YCoF6 (R-3, no. 148)
functional: MACE-MPA-0 (machine-learned potential)
average volume per atom: 17 Å³ per atom

SnPtSe4 (Imma)
functional: PBEsol
average volume per atom: 25 Å³ per atom

pyrite-type SnO2 (Pa-3, no. 205), +1.5% shear deformation between [110] and [001]
functional: HISS
lowest zone-center optical phonon frequency (negative if imaginary): 123.7 1/cm

CaMgSe2 (C2/m, no. 12)
functional: TASK
hole effective mass (harmonic mean over directions): 0.527 m₀

ordered Mg0.5Cd0.5SiP2 (I-4, no. 82)
functional: PET-OMat-S (machine-learned potential)
enthalpy of formation: -0.3 eV atom⁻¹

La5LuIn2N2 (I4/mmm, no. 139)
functional: HISS
density of states within about 0.2 eV of the Fermi energy: 0.381 states/eV per atom

YRh2Zn3 (P6/mmm)
functional: BLYP
density of states within about 0.2 eV of the Fermi energy: 0.599 states/eV per atom

B2 FeSi, at a pressure of 9 GPa
functional: HSE06
average volume per atom: 10 Å³ per atom

GeAs2Te4 (R-3m, no. 166), -1.2% uniaxial deformation along [1-100]
functional: LDA
average volume per atom: 27 Å³ per atom

HfTaW (Imma, no. 74)
functional: PBEsol
lowest zone-center optical phonon frequency (negative if imaginary): 106.8 1/cm
electron-phonon interaction constant lambda: 0.410
electron mean free path λ (300 K): 4.668 nm

CuHg2GaTe3S (Cm, no. 8), ε_biax = +2.4% in the (001) plane
functional: PBEsol
longest Te–X distance (X = first-shell neighbor): 2.811 angstrom
ε_zz (z normal to the (001) plane): -3.135 %

MgGeSe2 (R-3m, no. 166)
functional: r2SCAN
average volume per atom: 22 Å³ per atom

B2 PdCu (Pm-3m)
functional: PBEsol
electron-phonon interaction constant lambda: 0.116
electron mean free path λ (300 K): 26.95 nm

InAl3P2Sb2 (Cm)
functional: PET-OMat-S (machine-learned potential)
average volume per atom: 26 Å³ per atom

AgInSe2 (R-3m, no. 166)
functional: r2SCAN
average volume per atom: 23 Å³ per atom
expt.: AgInSe2 (I-42d): volume = 27.00 Å³/atom (diffraction)

Pb5SeTe4 (R-3m)
functional: HSE12s
computed E_g^dir: 1.029 eV

wurtzite AlAs (P63mc, no. 186)
functional: PBEsol
average volume per atom: 23 Å³ per atom
expt.: AlAs (F-43m): volume = 22.67 Å³/atom (diffraction)

Hf2Si (I4/mcm), -2% uniaxial strain along [110]
functional: HSE06
density of states within about 0.2 eV of the Fermi energy: 0.341 states/eV per atom
strain energy per atom: 5.681 meV/atom
uniaxial stress σ (positive in tension): -4.893 GPa

AuAsS (Pnma, no. 62)
functional: r2SCAN
enthalpy of formation: 0.0 eV atom⁻¹

LaSc3S4 (Pm-3m, no. 221), ε_biax = -1.5% in the (001) plane
functional: r2SCAN
ρ_calc: 4.249 g/cc
mean nearest-neighbour distance: 2.681 angstrom
shortest center-to-vertex distance in the S coordination polyhedron: 2.681 angstrom
longest S–X distance (X = first-shell neighbor): 2.732 angstrom
ε_zz (z normal to the (001) plane): 0.393 %

r-BS (R-3m, no. 166)
functional: PBEsol on HSE06 bands + spin-orbit coupling
electron mobility averaged over all directions at 300 K: 162.2 cm2/V·s
μ_e,ab (300 K): 199.7 cm2/V·s
c-axis electron mobility at 300 K: 87.32 cm2/V·s
directionally averaged hole mobility at 300 K: 167.1 cm2/V·s
hole mobility in the ab plane at 300 K: 92.68 cm2/V·s
μ_h (∥ c, 300 K): 316.0 cm2/V·s

Ba2PtSe (R-3m, no. 166)
functional: PBEsol
remark: without LO-TO splitting
top zone-centre optical mode: 124 1/cm

Pt2RhCu3 (P4/mmm, no. 123)
functional: r2SCAN
density of states within about 0.2 eV of the Fermi energy: 0.891 states/eV per atom
spin polarization around the Fermi energy: -42.93 %
largest atomic spin magnetic moment: 0.940 μ_B
intraband plasma frequency ω_p (isotropic average): 6.247 eV
ħω_p,ab: 6.672 eV
free-carrier plasma energy in the c direction: 5.295 eV

MgScCu2 (Fm-3m, no. 225), ε_biax = -1% in the (111) plane
functional: SevenNet-l3i5 (machine-learned potential)
lowest zone-center optical phonon frequency (negative if imaginary): 114.1 1/cm